Simulation summary

| Crystal | Symmetry | Case | Method | Average volume per atom [Å³ per atom] | lab value |
|---|---|---|---|---|---|
| ordered Hg$_{0.25}$Zn$_{0.75}$S | Cm, No. 8 | under 2 GPa | MACE-MPA-0 (machine-learned potential) | 21 | - |
| SnY | P2$_{1}$/m, No. 11 | - | HSE | 27 | - |
| α-SrSiO3 | C2/c | -0.8% biaxial strain in the (100) plane | GGA-PBEsol | 15 | unstrained SrSiO3 (C2/c): volume = 14.92 Å³/atom (293 K, diffraction) |
| CdF$_{3}$In | Pm-3m, No. 221 | - | r²SCAN | 17 | - |
| Rb2Li2ThO4 | C2/m | - | r²SCAN | 17 | - |
| CuAl3 | P-3m1 | - | GGA-PBEsol | 15 | - |
| Nb$_{2}$PdSi$_{2}$ | Immm, No. 71 | - | MS1 | 15 | - |
| LaW2Ge2C | P4/mmm | - | PET-OMAD-S (machine-learned potential) | 17 | - |
| CoFeSn$_{4}$ | I422, No. 97 | - | PET-OMat-S (machine-learned potential) | 19 | - |
| F$_{2}$NbS$_{2}$ | P-1, No. 2 | under 4 GPa | rVV10 | 16 | - |
| AlCoSi | F-43m, No. 216 | - | DFT-LDA | 13 | - |
| Cl$_{4}$Fr$_{2}$I$_{2}$Mn | I4/mmm, No. 139 | - | GGA-PBEsol | 32 | - |
| palladium diarsenide | C2/c, No. 15 | - | r²SCAN | 20 | PdAs2 (Pa-3): volume = 17.87 Å³/atom (diffraction) |
| LiNa$_{2}$Sb | P6$_{3}$/mmc, No. 194 | - | GGA-PBEsol | 25 | - |
| BiCa$_{2}$MgN | P4/mmm, No. 123 | - | r²SCAN | 21 | - |
| ordered Cd$_{0.75}$Zn$_{0.25}$S$_{0.25}$Te$_{0.75}$ | P3m1, No. 156 | - | PET-OMat-S+D3(BJ) (machine-learned potential) | 31 | - |
| ordered Ti$_{2}$Mo$_{0.5}$W$_{0.5}$Al$_{3}$ | C2/m, No. 12 | - | EAM (force field) | 17 | - |
| MoPt2-type Pt$_{2}$W | - | (001)-plane biaxial strain: +2% | GGA-PBEsol | 15 | - |
| Co$_{4}$Cu$_{3}$Ge$_{2}$ | P-3m1, No. 164 | - | MACE-MPA-0 (machine-learned potential) | 12 | - |
| CuNiV$_{2}$ | P4/mmm, No. 123 | - | GGA-PBEsol | 12 | - |
| SiTa | P-6m2, No. 187 | - | r²SCAN | 16 | - |
| Cd$_{2}$MgSeTe$_{2}$ | C2, No. 5 | - | PBEsol0+SOC | 28 | - |
| ordered Rb$_{0.5}$Na$_{0.5}$TaO$_{3}$ | Fm-3m, No. 225 | - | GGA-PBEsol | 13 | - |
| ordered Mg$_{0.75}$Cd$_{0.25}$Se | P-4m2, No. 115 | - | SG4 | 27 | - |